Q: What does DFT (PBEsol) give for MgCd2PAs (P3m1)?
A: The elastic constant C44 is 22.19 GPa.

Task: estimate the SevenNet-0 (machine-learned potential) result for hexagonal CaAgAs (P-62m, no. 189).
Answer: elastic constant C44 22.26 GPa, Poisson's ratio (Hill average) 0.327, longitudinal speed of sound in a polycrystal 3.818 km/s, transverse speed of sound in a polycrystal 1.938 km/s and elastic Debye temperature 230.9 K
Experimentally, it has a Debye temperature of 278 K (single crystal, calorimetric, low-temperature Cp/T fit with T^3 and T^5 terms).

Q: What does MACE-MPA-0+D3(BJ) (machine-learned potential) give for ilmenite sodium niobium oxide?
A: The elastic constant C44 is 27.42 GPa, the Poisson's ratio (Hill average) is 0.281, the longitudinal speed of sound in a polycrystal is 5.520 km/s, the transverse speed of sound in a polycrystal is 3.049 km/s and the elastic Debye temperature is 430.0 K.

Task: estimate the MACE-MPA-0 (machine-learned potential) result for Co4Ag3Pd (R-3m).
Answer: elastic constant C44 48.90 GPa, highest zone-centre vibration of the computed cell 244.3 cm⁻¹, Poisson's ratio (Hill average) 0.327, longitudinal speed of sound in a polycrystal 4.779 km/s, transverse speed of sound in a polycrystal 2.424 km/s and elastic Debye temperature 333.2 K